Compound	Space group	Theory	Enthalpy of formation [eV per atom]	measured
CaGa2Si2	P6_3/mmc, #194	PET-OMAD-S (machine-learned potential)	-0.24	-
Li3YSb2	P-3m1, #164	MS2	-0.88	-
MgCdCuInSe4	Cm	r2SCAN+rVV10	-0.78	-
TiCuAu	I4mm, #107	MACE-MPA-0 (machine-learned potential)	-0.29	-
NbZrTa2Si2	Fmm2	DFT (PBEsol)	-0.66	-
W2MoAl	Ama2, #40	AM05	-0.13	-
Ti3Rh	Cmcm	optPBE-vdW	-0.45	-
VW2NbC4	Cmmm, #65	PET-MAD-S 1.6 (machine-learned potential)	-0.22	-
CuAlSeTe	Cc, #9	hybrid DFT (HSE06)	-0.65	-
Rb2CaCl2Br2	I4/mmm, #139	DFT (r2SCAN)	-2.39	-
TlLiMg3O4	Cm	RPA@r2SCAN	-2.32	-
Ni2CuAl	I4/mmm, #139	DFT-LDA	-0.43	Ni2CuAl (alloy, Pm-3m): formation enthalpy -155.6 kJ/mol (high-temperature direct reaction calorimetry)